Computed values

According to r2SCAN+rVV10, CrAsO₃ (chromic arsenite) (R3̄) has a maximum on-site magnetic moment of 2.32 μ_B, a saturation magnetisation μ_0M_s of 0.00 T and an energetic preference for ferromagnetism over the lowest-lying alternative ordering of -144 meV per magnetic atom. At the r2SCAN level, BaCaTc2O6 (Pmc21) shows a maximum on-site magnetic moment of 1.46 μ_B, a saturation magnetisation μ_0M_s of 0.00 T and an energetic preference for ferromagnetism over the lowest-lying alternative ordering of -317 meV per magnetic atom. At the r2SCAN level, Al₆Co₃Ce (Pmma) shows a maximum on-site magnetic moment of 0.69 μ_B, a saturation magnetisation μ_0M_s of 0.10 T, an absolute spin polarisation at the Fermi level of 66 % and an energetic preference for ferromagnetism over the lowest-lying alternative ordering of 2 meV per magnetic atom. According to r2SCAN, YbOBr (ytterbium oxide bromide) (P4/nmm) has a maximum on-site magnetic moment of 0.91 μ_B, a saturation magnetisation μ_0M_s of 0.19 T and an energetic preference for ferromagnetism over the lowest-lying alternative ordering of 0.0 meV per magnetic atom. According to PBE, MnP₂O₆ (manganese(II) metaphosphate) (I4₁22) has a maximum on-site magnetic moment of 4.00 μ_B, a saturation magnetisation μ_0M_s of 0.00 T and an energetic preference for ferromagnetism over the lowest-lying alternative ordering of -3 meV per magnetic atom. According to r2SCAN+U, NiLi₂RbF₆ (P1̄) (remark: the magnetic order is undecided) has a maximum on-site magnetic moment of 1.74 μ_B, a saturation magnetisation μ_0M_s of 0.09 T and an energetic preference for ferromagnetism over the lowest-lying alternative ordering of 0.0 meV per magnetic atom. At the PBE level, BaVTe3 (P63/mmc) shows a maximum on-site magnetic moment of 1.58 μ_B, a saturation magnetisation μ_0M_s of 0.09 T, an absolute spin polarisation at the Fermi level of 38 % and an energetic preference for ferromagnetism over the lowest-lying alternative ordering of 38 meV per magnetic atom. According to r2SCAN, Mo₃U₂Si₄ (P2₁/c) has a maximum on-site magnetic moment of 1.97 μ_B, a saturation magnetisation μ_0M_s of 0.32 T, an absolute spin polarisation at the Fermi level of 32 % and an energetic preference for ferromagnetism over the lowest-lying alternative ordering of 16 meV per magnetic atom. According to r2SCAN, RuGaSr₂O₆ (P4/mmm) has a maximum on-site magnetic moment of 1.43 μ_B, a saturation magnetisation μ_0M_s of 0.00 T and an energetic preference for ferromagnetism over the lowest-lying alternative ordering of -115 meV per magnetic atom. According to r2SCAN, Co2PdPt2 (I4mm) has a maximum on-site magnetic moment of 2.23 μ_B, a saturation magnetisation μ_0M_s of 0.89 T, an absolute spin polarisation at the Fermi level of 55 % and an energetic preference for ferromagnetism over the lowest-lying alternative ordering of 22 meV per magnetic atom. According to r2SCAN, RbCu2O2 (Cmcm) (remark: the magnetic order is undecided) has a maximum on-site magnetic moment of 0.57 μ_B, a saturation magnetisation μ_0M_s of 0.00 T and an energetic preference for ferromagnetism over the lowest-lying alternative ordering of 0.0 meV per magnetic atom. At the r2SCAN+U level, Fe₁₅Si₈O₃₂ (C2/m) (remark: the magnetic order is undecided) shows a maximum on-site magnetic moment of 3.85 μ_B, a saturation magnetisation μ_0M_s of 1.14 T and an energetic preference for ferromagnetism over the lowest-lying alternative ordering of 0.0 meV per magnetic atom. At the r2SCAN+U level, Co₂K₂O₅ (Fdd2) shows a maximum on-site magnetic moment of 2.80 μ_B, a saturation magnetisation μ_0M_s of 0.00 T and an energetic preference for ferromagnetism over the lowest-lying alternative ordering of -282 meV per magnetic atom. At the r2SCAN level, Mn₂CeSi₂ (I4/mmm) (remark: the magnetic order is undecided) shows a maximum on-site magnetic moment of 3.44 μ_B, a saturation magnetisation μ_0M_s of 0.14 T, an absolute spin polarisation at the Fermi level of 21 % and an energetic preference for ferromagnetism over the lowest-lying alternative ordering of -98 meV per magnetic atom. According to r2SCAN, Yb₂O₃ (ytterbium(III) oxide) (P3̄m1) has a maximum on-site magnetic moment of 0.91 μ_B, a saturation magnetisation μ_0M_s of 0.00 T and an energetic preference for ferromagnetism over the lowest-lying alternative ordering of -2 meV per magnetic atom. Experiment gives Yb2O3 (Ia-3) an ordered moment of 1.05 μB (for Yb, 1.25 K, site I). At the r2SCAN level, SnCu₃Cs₂F₁₂ (R3̄m) (remark: the magnetic order is undecided) shows a maximum on-site magnetic moment of 0.76 μ_B, a saturation magnetisation μ_0M_s of 0.04 T and an energetic preference for ferromagnetism over the lowest-lying alternative ordering of -34 meV per magnetic atom. In experiments on SnCu3Cs2F12 (monoclinic low-temperature phase, P21/c), the ordered moment is 0.52 μB (for Cu, 10 K, neutron powder diffraction). According to r2SCAN+U, Fe3CrO6 (C2) has a maximum on-site magnetic moment of 3.91 μ_B and an energetic preference for ferromagnetism over the lowest-lying alternative ordering of -192 meV per magnetic atom. At the r2SCAN+rVV10 level, RuFeSb (F4̄3m) shows a maximum on-site magnetic moment of 3.09 μ_B, a saturation magnetisation μ_0M_s of 0.65 T, an absolute spin polarisation at the Fermi level of 100 % and an energetic preference for ferromagnetism over the lowest-lying alternative ordering of 89 meV per magnetic atom. According to r2SCAN, MnNiF₈ (Imm2) has a maximum on-site magnetic moment of 2.25 μ_B, a saturation magnetisation μ_0M_s of 0.00 T and an energetic preference for ferromagnetism over the lowest-lying alternative ordering of -1 meV per magnetic atom. According to r2SCAN+U, MnNa₂TeO₆ (P3̄1c) has a maximum on-site magnetic moment of 2.62 μ_B, a saturation magnetisation μ_0M_s of 0.00 T and an energetic preference for ferromagnetism over the lowest-lying alternative ordering of -1 meV per magnetic atom. According to r2SCAN, NiCu₂K₂O₄ (C2/m) has a maximum on-site magnetic moment of 0.51 μ_B, a saturation magnetisation μ_0M_s of 0.00 T and an energetic preference for ferromagnetism over the lowest-lying alternative ordering of -132 meV per magnetic atom. At the r2SCAN level, InMnLi₂ (F4̄3m) shows a maximum on-site magnetic moment of 4.21 μ_B, a saturation magnetisation μ_0M_s of 0.67 T, an absolute spin polarisation at the Fermi level of 77 % and an energetic preference for ferromagnetism over the lowest-lying alternative ordering of 38.6 meV per magnetic atom. At the r2SCAN level, GaCo₇ (Fm3̄m) shows a maximum on-site magnetic moment of 1.95 μ_B, a saturation magnetisation μ_0M_s of 1.56 T, an absolute spin polarisation at the Fermi level of 69 % and an energetic preference for ferromagnetism over the lowest-lying alternative ordering of 123 meV per magnetic atom. According to r2SCAN+U, TcCoLi₂O₄ (C2) has a maximum on-site magnetic moment of 2.56 μ_B and a saturation magnetisation μ_0M_s of 0.47 T. According to r2SCAN, Fe₅O₆Cl₃ (P3̄m1) has a maximum on-site magnetic moment of 3.69 μ_B, a saturation magnetisation μ_0M_s of 0.00 T, an absolute spin polarisation at the Fermi level of 0.0 % and an energetic preference for ferromagnetism over the lowest-lying alternative ordering of -343 meV per magnetic atom. According to r2SCAN, Fe5SiB2 (I4/mcm) has a maximum on-site magnetic moment of 2.57 μ_B, a saturation magnetisation μ_0M_s of 1.66 T, an absolute spin polarisation at the Fermi level of 38 % and an energetic preference for ferromagnetism over the lowest-lying alternative ordering of 32 meV per magnetic atom. Experimentally, Fe5SiB2 (I4/mcm) has a saturation moment per atom of 1.169 μB (tetragonal Cr5B3-type, powder, 10 K, M(H) magnetisation). According to r2SCAN+rVV10, Eu₂SiSe₄ (P2₁/m) (remark: the magnetic order is undecided) has a maximum on-site magnetic moment of 6.90 μ_B, a saturation magnetisation μ_0M_s of 0.88 T and an energetic preference for ferromagnetism over the lowest-lying alternative ordering of 1 meV per magnetic atom. According to r2SCAN+U, Co₂V₂O₇ (cobalt(II) pyrovanadate) (C2/m) has a maximum on-site magnetic moment of 2.59 μ_B, a saturation magnetisation μ_0M_s of 0.00 T and an energetic preference for ferromagnetism over the lowest-lying alternative ordering of -2 meV per magnetic atom. At the r2SCAN level, tetragonal MnCuAs (P4/nmm) shows a maximum on-site magnetic moment of 3.48 μ_B, a saturation magnetisation μ_0M_s of 0.00 T, an absolute spin polarisation at the Fermi level of 0.0 % and an energetic preference for ferromagnetism over the lowest-lying alternative ordering of -111 meV per magnetic atom. Experiment gives MnCuAs (tetragonal Cu2Sb type, P4/nmm) an ordered moment of 3.6 μB (film, for Mn, 300 K, neutron diffraction). According to PBEsol, CrAlNaF₆ (Pc) (remark: the magnetic order is undecided) has a maximum on-site magnetic moment of 3.06 μ_B, a saturation magnetisation μ_0M_s of 0.44 T and an energetic preference for ferromagnetism over the lowest-lying alternative ordering of 0.0 meV per magnetic atom. According to r2SCAN+U, LuFe2HfO6 (P21/m) has a maximum on-site magnetic moment of 3.94 μ_B, a saturation magnetisation μ_0M_s of 0.00 T and an energetic preference for ferromagnetism over the lowest-lying alternative ordering of -35 meV per magnetic atom. At the r2SCAN+U level, NiCr2GeO6 (R3) shows a maximum on-site magnetic moment of 2.39 μ_B, a saturation magnetisation μ_0M_s of 0.24 T and an energetic preference for ferromagnetism over the lowest-lying alternative ordering of -41 meV per magnetic atom.